compound	space group	case	method	remark	result	experiment
SmNbO4	C2/c	-	r2SCAN+rVV10	-	DOS effective mass of electrons mde 2.23 mₑ; density of states effective mass of holes mdh 2.51 mₑ; smallest vertical gap to the next band up among states near the conduction band edge 0.08 eV; effective electron mass mn* in the direction of lowest mass 0.98 mₑ; largest principal value of the conduction-band effective mass tensor 2.11 mₑ; splitting between the spin-up and spin-down conduction band minima 0.00 eV	-
Ir2VSn	I4/mmm	(111) surface	r2SCAN meta-GGA	-	work function φ 4.44 eV	-
SbTe2F6(01-1) slab	P-1, #2	-	r2SCAN+rVV10	perhaps lowered by a distortion	E_surf 0.23 J/m²	-
Fe3Co3Si2	R3m, #160	-	r2SCAN meta-GGA	64% if the elements aren't told apart	surface area fraction of the dominant form on the equilibrium crystal shape 32 %	-
Sc4CN	C2/m, #12	-	revTPSS	-	E_f -0.98 eV per atom	-
Pt2Ge	I4/mmm	(001) surface	r2SCAN meta-GGA	-	E_surf 1.20 J/m²	-
Ag2HgGeTe3S	Cm, #8	-	HSEsol	-	volume per atom 28.6 A^3/atom	-
V4Ge2C	P-62m, #189	-	r2SCAN meta-GGA	-	volume per atom 12.8 A^3/atom	-
A15 Nb3Al	Pm-3n	-	r2SCAN meta-GGA	-	E_f -0.22 eV per atom	formation enthalpy = -77 kJ/mol (powder, 298 K, Knudsen effusion vapour pressure)
cubic HgTe(110) slab	F-43m, #216	-	r2SCAN+rVV10	-	E_vac − E_VBM 5.02 eV	HgTe (F-43m): ionisation energy = 5.5 eV (photoelectric threshold)
Fe12Rh	R-3	(10-11) surface	r2SCAN meta-GGA	-	E_surf 2.61 J/m²	-
α-ZnP2	-	-	r2SCAN meta-GGA	-	modulus of rigidity (G) 47 GPa; modulus of elasticity 118 GPa	shear modulus = 39.3 GPa (single crystal, ultrasonic velocities)
Rb8Li8Mg7TiO16	P1	-	HSE06 hybrid DFT	-	computed band-gap energy 1.00 eV	-
Ba8Sr8ZrTi15O48(110) slab	I4mm, #107	-	r2SCAN meta-GGA	-	E_surf 1.16 J/m²	-
Mn3Pd5	Cmmm, #65	-	DFT (PBEsol)	-	maximum atomic magnetic moment μ_max 3.72 μ_B; saturation magnetization 0.41 T; magnitude of the spin polarization at the Fermi level 17 %; energy gain of the FM state over the most stable alternative spin configuration -172 meV per magnetic atom	ordered moment = 4.2 μB (orthorhombic, powder, for Mn, one of two inequivalent Mn sites, neutron diffraction)
CuAuSn(10-10) slab	P6_3/mmc, #194	-	r2SCAN meta-GGA	perhaps lowered by a distortion	E_surf 0.02 J/m²	-
CdGa4As4Se(11-26) slab	R3m, #160	-	r2SCAN meta-GGA	-	E_surf 0.71 J/m²	-
Li4CrO4	Cmcm, #63	-	r2SCAN+U	-	E_f -2.16 eV per atom	-
ZrVGe	I4/mmm, #139	-	r2SCAN meta-GGA	-	maximum atomic magnetic moment μ_max 1.31 μ_B; saturation magnetization 0.00 T; magnitude of the spin polarization at the Fermi level 0.00 %; energy gain of the FM state over the most stable alternative spin configuration -50 meV per magnetic atom	-
In7Ga24SiN32	P-43m, #215	-	r2SCANh	-	volume per atom 12.1 A^3/atom	-
Mg3Ir	P6_3/mmc, #194	-	r2SCAN meta-GGA	-	mass density 5.98 g/cm3; E_hull (compound itself excluded from the hull) 16 meV atom⁻¹; E_coh per atom 3.40 eV per atom; DOS(EF) 0.35 per eV per atom	-
K5La4Si4O16F	I-4, #82	-	r2SCAN meta-GGA	-	modulus of rigidity (G) 40 GPa; modulus of elasticity 105 GPa	-
RbC4O3N2H4I	P2_1/c, #14	-	HSE06 hybrid DFT	-	computed smallest valence-to-conduction band separation at the same k-point 3.99 eV	-
BaCaAl4O8	Imm2, #44	-	HSE06 hybrid DFT	-	E_f -3.17 eV per atom	-